Simulation summary

crystal; symmetry; functional; remark; result; observed
BaRe2B6; Immm; DFT-r2SCAN; -; magnetization M 0.00 μB per atom; -
ZrBeN2; Pnma; DFT-HSE06; -; computed energy band gap 3.04 eV; -
SrIBr; P4/nmm; HSEsol; -; magnetization M 0.00 μB per atom; -
VScBa2O6; R-3m; r2SCAN+rVV10; -; magnetization M 0.00 μB per atom; -
Hf2SrBaO6; Pmma; DFT-HSE06; -; computed energy band gap 5.46 eV; -
2H-tantalum disulfide; -; optB86b-vdW; -; cell volume per atom 19.1 A^3/atom; volume 19.18 Å³/atom (diffraction)
TiLi2Cs2O4; P-1; DFT-r2SCAN; -; cell volume per atom 17.1 A^3/atom; -
Zn2PdCo; Fm-3m; DFT-PBEsol; the magnetic order is undecided; magnetization M 0.03 μB per atom; -
EuLi2As2; I4/mmm; DFT-r2SCAN; -; computed energy band gap 0.00 eV; -
CsInBr3; P-3m1; r2SCAN+rVV10; -; computed energy band gap 1.77 eV; -
Ti3SnB4; P-6m2; DFT-r2SCAN; -; formation energy from the elements -0.92 eV per atom; -
uranium monosilicide (USi); Pnma; the learned potential PET-OMATPES; -; energy above the crystal of the most stable alternative structure found, with both relaxed and evaluated by a machine-learned potential 8 meV per atom; -